| Crystal | Space group | System | Method | Remark | Result | expt. |
|---|---|---|---|---|---|---|
| Mg2AgGaSe4 | I-42m | - | PET-OMat-S (machine-learned potential) | - | bulk modulus B 46 GPa | - |
| In3Ga5As7Sb | No. 6 | - | r²SCAN | - | E_form -0.35 eV per atom | - |
| Rb2NaZrOF5 | I4mm | (100) surface, 12.3 Å film | GGA-PBEsol | - | surface energy σ 0.33 J/m^2 | - |
| Ag2Cu5 | I4/mmm | - | EAM (force field) | - | volume 13.3 Å³ per atom | - |
| La3AgSnS7 (lanthanum silver tin sulfide) | No. 173 | substitutional I on the S site (IS) (site 3 of 3), 1 in 28 | r²SCAN | - | largest atomic spin magnetic moment 0.182 μ_B | - |
| Mg3PtPd2Zn3 | P-62m | neutral Mg vacancy, 27-atom cell | r²SCAN | - | mean density of states in a window of roughly ±0.4 eV centred on E_F 0.330 states/eV per atom | - |
| zirconium dodecaboride | No. 225 | - | r²SCAN | - | unit cell dimension a 7.392 angstrom; mass density 3.634 g/cc; mean distance to the closest neighbouring atom 1.762 angstrom; shortest nearest-neighbor distance 1.681 angstrom | a = 7.404 Å (140 K, diffraction), density = 3.609 g/cm³ (X-ray density) |
| CrIr2 intermetallic | No. 189 | neutral vacancy on the Ir sublattice (VIr) (12-fold site), 27-atom cell, Cr-rich | HSE | doubtful: it includes the strain energy of another functional's geometry | formation energy E_f 2.67 eV | - |